compound & symmetry & case & method & volume [Å³ per atom] & experimental value \\
\hline
Ba1 O6 Sr2 W1 & #12 & - & PBEsol & 15.6 & - \\
Pd1 Pt2 Y1 & #123 & - & LDA & 16.3 & - \\
Al4 As2 In1 P3 & #44 & - & PBEsol & 22.3 & - \\
Cl5 O1 Rb2 W1 & #107 & under uniaxial strain of +0.75% in the [001] direction & r2SCAN & 27.1 & - \\
TiNbMoAl & P4mm & - & vdW-DF3-opt1 & 16.1 & - \\
L21 Co$_2$FeAl & - & - & r2SCAN & 11.3 & - \\
La2InGe3Al4 & Amm2 & - & LDA & 20.5 & - \\
HfTiPt2W2 & Imm2 & - & HSE03 & 17.1 & - \\
ordered Sn$_{0.5}$Ge$_{0.5}$ & #164 & +0.8% (0001) biaxial strain & GFN1-xTB (tight binding) & 28.8 & - \\
Cu & Fm-3m & - & r2SCAN+D3(BJ) & 11.2 & volume = 11.81 Å³/atom (diffraction) \\
In3Ga2B2P7 & R3m & - & PET-OMat-S (machine-learned potential) & 20.4 & - \\
As1 Cd1 P1 & #24 & - & LDA & 22.6 & - \\